First-principles data

Crystal, Symmetry, Case, Functional, Remark, Result, lab value
orthorhombic NbVNi₄, Pmmn, -, PET-OMat-S (machine-learned potential), -, isotropic shear modulus μ (Hill approximation) 73.72 GPa; Hill Young's modulus EH 196.5 GPa; Hill-averaged Poisson ratio 0.333; longitudinal sound velocity vl (polycrystalline) 5.873 km s⁻¹; transverse elastic wave velocity in the polycrystal 2.941 km s⁻¹; Debye temperature from elastic constants 425.6 K, -
monoclinic C₆N₆O₃, P2₁, ε_biax = +0.75% in the (001) plane, rVV10, doubtful, direction-averaged hole mass mh (harmonic mean) 4.753 mₑ, -
monoclinic TaPtS₄, P2/m, -, GGA-PBEsol, -, electronic density of states near the Fermi level (within about 0.2 eV) 0.544 states/eV per atom, -
tetragonal Co₃Al₄, I4/mmm, -, GGA-PBEsol, -, min. optical phonon freq. at Γ (imag. as negative) 133.5 cm^-1, -
orthorhombic Pb₂FeTaO₆, Pmm2, +2% [001] uniaxial strain, HSE06 hybrid DFT, not the ground state, highest spin moment of any atom 4.210 μB, "unstrained Pb2FeTaO6 (alloy, R3m): ordered moment = 3.08 μB (for Fe, 10 K, neutron powder diffraction)"
trigonal HfTi₃Bi₂P₂, P3m1, -, GGA-PBEsol, without LO-TO splitting, ω_max(Γ) 414 cm^-1, -
trigonal Ni₇PtSn₈, P-3m1, -, SevenNet-0 (machine-learned potential), -, isotropic shear modulus μ (Hill approximation) 23.75 GPa; Hill Young's modulus EH 66.33 GPa; elastic modulus C11 127.9 GPa; elastic modulus C12 101.2 GPa; elastic modulus C13 85.21 GPa; elastic modulus C33 162.2 GPa, -
orthorhombic SiSSe, Ima2, -, rVV10, -, direction-averaged hole mass mh (harmonic mean) 1.524 mₑ, -
rhombohedral V₉Nb₄, R-3m, -, GGA-PBEsol, -, electronic density of states near the Fermi level (within about 0.4 eV) 1.172 states/eV per atom, -
orthorhombic CrWN₂, Pmm2, "under biaxial strain of +1.6% in the (001) plane, other dimensions fixed", MACE-MPA-0 (machine-learned potential), -, strain energy per atom 11.19 meV per atom; mean in-plane stress (negative in compression) 11.78 GPa, -
rhombohedral NaLuTe₂, R-3m, -, PET-OMAD-S+D3(BJ) (machine-learned potential), -, elastic modulus C44 22.66 GPa; Hill-averaged Poisson ratio 0.274; longitudinal sound velocity vl (polycrystalline) 3.014 km s⁻¹; transverse elastic wave velocity in the polycrystal 1.683 km s⁻¹; Debye temperature from elastic constants 183.8 K, -
CdBH5, C2/c, -1.5% biaxial strain in the (001) plane, HSE06 hybrid DFT, -, volume 10 Å^3/atom, -
Tl2MnSiSe4, I-42m, -, HISS, -, theoretical band gap 1.3 eV, -
tetragonal Y₃AgO, P4/mbm, -, GGA-PBEsol, without LO-TO splitting, ω_max(Γ) 372 cm^-1, -
TiZnCd2, P4/mmm, -, TM, -, volume 18 Å^3/atom, -
orthorhombic Si₃C₂Ge, C222, external pressure of 3 GPa, GGA-PBEsol, -, volume 13 Å^3/atom, -
monoclinic Pt₂VS₆, C2/m, at the lattice parameters of Pt₂TaS₆, PBEsol+DMFT, -, maximum long-time d-shell magnetic moment in the paramagnetic phase 1.141 μB; maximum equal-time d-shell moment 1.944 μB; quasi-particle mass in units of the bare band mass 2.008, -
orthorhombic CrAsSiO, Pmma, -, HSE06 hybrid DFT, doubtful: it includes the strain energy of another functional's geometry, formation energy from the elements -0.6 eV atom⁻¹, -
monoclinic Bi₂AlS₄I, C2/m, ε_biax = -2% in the (001) plane, r2SCAN meta-GGA, -, median energy of optical transitions 4.341 eV; strain energy per atom 5.691 meV per atom; mean in-plane stress (negative in compression) -1.705 GPa, -
tetragonal CoNiAl, I4mm, -, GGA-PBEsol, -, volume 11 Å^3/atom, -
tetragonal AlAg₅Zn₂, I4/mmm, -, RPA@r2SCAN, -, formation energy from the elements 0.0 eV atom⁻¹, -
orthorhombic PtNi₂Cu₃, Amm2, -, PET-OMat-S (machine-learned potential), -, volume 12 Å^3/atom, -
TaCoAl, P-62m, -, SevenNet-l3i5 (machine-learned potential), -, incompressibility 218 GPa, -
orthorhombic MnAu₅, Pmmn, -, BEEF-vdW, doubtful: it includes the strain energy of another functional's geometry, formation energy from the elements 0.0 eV atom⁻¹, -
hexagonal PtNi₇, P-6m2, "under biaxial strain of +2.4% in the (0001) plane, other dimensions fixed", GGA-PBEsol, -, electronic density of states near the Fermi level (within about 0.2 eV) 2.019 states/eV per atom; spin polarization near the Fermi level -80.88 %; highest spin moment of any atom 0.727 μB; mean in-plane stress (negative in compression) 11.32 GPa, -
c-Si, -, -, DFT-LDA, -, energy relative to the P43212 phase -126.4 meV per atom, -
hexagonal ZrPdGe, P6₃mc, -, GGA-PBEsol, -, formation energy from the elements -0.9 eV atom⁻¹, -
monoclinic YAu₂Cu₃O₆, C2/m, -, r2SCAN meta-GGA, -, electron effective mass 1.27 mₑ, -
Pt2Co3, P-3m1, -, GGA-PBEsol, -, formation energy from the elements 0.4 eV atom⁻¹, -
Ti2Au2AlIn, P-4m2, -, MS1, -, volume 20 Å^3/atom, -
orthorhombic CoNi₄Cu₃, Cmm2, -, PET-OMat-S (machine-learned potential), -, incompressibility 180 GPa, -
monoclinic Na₂ScTiSe₄, P2/m, -, SevenNet-0 (machine-learned potential), -, formation energy from the elements -1.4 eV atom⁻¹, -